crystal	space group	case	experiment	method	remark	volume [Å³/atom]
monoclinic strontium hafnium antimonide (SrHfSb6)	Cm	at 1.5 GPa	-	DFT-PBE	-	28.0
hexagonal Cu5Ni intermetallic	P-6m2	-	-	DFT-PBEsol	-	11.2
cubic Ni3Zn intermetallic	Pm-3m	-	-	DFT-PBEsol	-	10.9
cubic AgAl3 intermetallic	Pm-3m	-	-	optB88-vdW	-	17.4
trigonal ordered WS1.5Se0.5	P3m1	-	-	vdW-DF-C09	-	18.1
tetragonal rubidium scandium silver chloride (Rb2ScAgCl6)	P4/mmm	+3% uniaxial strain along [110]	-	SevenNet-l3i5 (machine-learned potential)	-	29.6
NaAgCl2	P4/mmm	-	-	SevenNet-0 (machine-learned potential)	-	22.4
orthorhombic potassium lanthanum silicide (KLaSi4)	Pmmm	+1% biaxial strain in the (100) plane	-	MACE-MPA-0 (machine-learned potential)	-	22.8
GaB3N2As2	P3m1	-	-	rev-vdW-DF2	-	13.3
Si6Ge5Sn	Cm	-	-	DFT-PBE	-	23.0
cubic CoFe intermetallic	Pm-3m	-	volume = 11.66 Å³/atom (diffraction)	DFT-PBEsol	-	10.9
AgCuTa2O6	R32	+1% uniaxial strain along [0001]	-	DFT-PBEsol	-	11.5
orthorhombic Al3PAs2	Imm2	at 6 GPa	-	DFT-PBE	-	21.1
cubic barium lanthanum titanium oxide (BaLaTi2O6)	Fm-3m	-	-	PET-OMat-S (machine-learned potential)	-	12.8
TaV2 Laves phase	Fd-3m	-1.6% uniaxial strain along [111]	unstrained TaV2 (Fd-3m): volume = 15.29 Å³/atom (diffraction)	PET-OMat-S (machine-learned potential)	-	15.1
1T-SnSSe	-	-	-	PBE+D3(BJ)	-	24.0
Ag	Fm-3m	-	volume = 17.05 Å³/atom (293 K, diffraction)	DFT (r2SCAN)	-	17.3
orthorhombic Tl2AuNiBi2 intermetallic	Pna21	-	-	DFT-PBE	-	26.4
CoPtAgAl	F-43m	-	-	DFT-PBEsol	-	13.9
rock-salt SrTe	-	+2% uniaxial strain along [111]	-	DFT-PBE	-	38.3
orthorhombic hafnium nickel silicide (HfNiSi2)	Pmm2	at 20 GPa	-	PET-MAD-S 1.6 (machine-learned potential)	-	13.0
GaAl2Sb3	Imm2	-	-	DFT-PBEsol	-	29.1
hexagonal platinum selenide (PtSe2)	P63/mmc	-	PtSe2 (P-3m1): volume = 20.18 Å³/atom (diffraction)	vdW-DF-cx	-	20.9
cubic Ru2CoSn intermetallic	Pm-3m	-	-	SevenNet-l3i5 (machine-learned potential)	-	14.6
rhombohedral Y4CdAs4S	R3m	+1% uniaxial strain along [0001]	-	DFT-PBE	-	32.6
rhombohedral PdCo intermetallic	R-3m	-	-	vdW-DF-cx	not the ground state	12.9
hexagonal CrVSe2Te2	P-6m2	-	-	rev-vdW-DF2	-	21.7
trigonal Ga3PSb2	P3m1	-	-	r²SCAN+D3(BJ)	-	25.5
trigonal AlSbO4	P3221	-	-	DFT-PBEsol	-	15.3
monoclinic ordered Mg0.5Cd0.25Hg0.25Te	Cm	+0.75% biaxial strain in the (001) plane	-	DFT-PBEsol	-	34.1
paraelectric LiNbO3	R-3c	at 6 GPa	LiNbO3 (R-3c) at ambient pressure: volume = 10.29 Å³/atom (diffraction)	DFT-PBEsol	-	10.2
cubic cobalt lead carbide (Co3PbC)	Pm-3m	-	-	DFT (r2SCAN)	doubtful	11.8